Computed values

- trigonal CMoN₄Nb₄ (P3m1, trigonal), V_C×, 40-atom cell, from the pure elements: optB88-vdW (remark: doubtful: it includes the strain energy of another functional's geometry) defect formation energy 2.73 eV
- (101) tetragonal NaPoSe₂ surface (I4₁/amd, tetragonal), 16.0 Å film: EV93 calculated VBM–CBM gap 0.00 eV
- orthorhombic ordered Cd₀.₈Hg₀.₂S₀.₆Se₀.₄ (Imm2, orthorhombic): Stillinger-Weber (force field) volume per atom 26.0 Å³/atom
- tetragonal ordered Cd₀.₆Zn₀.₄Te (I4̄m2, tetragonal), Zn_Te× (site 3 of 3), 30-atom cell: r²SCANh+SOC calculated largest energy gap near the Fermi level 0.850 eV, calculated E_LUMO − E_HOMO 0.850 eV [experimental value: Cd0.6Zn0.4Te (alloy, F-43m): band gap 1.84 eV (film, 4.5 K, exciton photoluminescence plus binding energy)]
- (112̄0) trigonal ordered In₀.₅Al₀.₅As surface (P3m1, trigonal), 4.1 Å film: PET-MAD-S 1.6 (machine-learned potential) E_surf 0.52 J/m2
- CaLaSe2 (I41/amd): DFT-PBEsol electronic DOS in a window of about ±0.4 eV centered on the Fermi energy 0.390 states/eV per atom
- trigonal HfO₉Sr₃V₂ (P3̄m1, trigonal), Fe_V, 1 in 4: DFT-PBEsol ΔE_sub 3.69 eV
- rhombohedral GaIn₂N₃ (R3, rhombohedral), V_Ga× (site 1 of 2), 24-atom cell, from the pure elements: DFT-HSE06 (remark: doubtful: it includes the strain energy of another functional's geometry) defect formation energy 7.49 eV
- monoclinic I₆Mg₂Sr (C2/m, monoclinic): DFT (LDA) calculated lowest direct band-gap energy E_dir 3.416 eV
- TiWP2 (P-3m1), neutral Ti vacancy, 36-atom cell, from the pure elements: DFT-PBEsol defect formation energy 3.64 eV
- monoclinic I₂NbSeTe (C2/m, monoclinic): rev-vdW-DF2 volume per atom 31.3 Å³/atom
- monoclinic Cd₃SeTe₂ (Cm, monoclinic), Sb_Te (site 3 of 4), 1 in 12: DFT-HSE06 calculated largest energy gap near the Fermi level 0.995 eV, calculated E_LUMO − E_HOMO 0.000 eV
- rhombohedral ordered In₀.₇₅Ga₀.₂₅Se (R3m, rhombohedral), Sn_In (site 2 of 3), 1 in 12: DD-r²SCANH calculated E_LUMO − E_HOMO 0.000 eV
- (100) tetragonal BaCuMg surface (P4/nmm, tetragonal), 10.8 Å film: DFT (LDA) (remark: doubtful: it includes the strain energy of another functional's geometry) E_surf 0.76 J/m2
- rhombohedral CoCu₂In₆Ni₆ (R3̄, rhombohedral): DFT-PBEsol volume per atom 15.4 Å³/atom
- tetragonal Br₅ClRb₂Zr (I4mm, tetragonal): BLYP calculated largest energy gap near the Fermi level 2.676 eV, calculated E_LUMO − E_HOMO 2.676 eV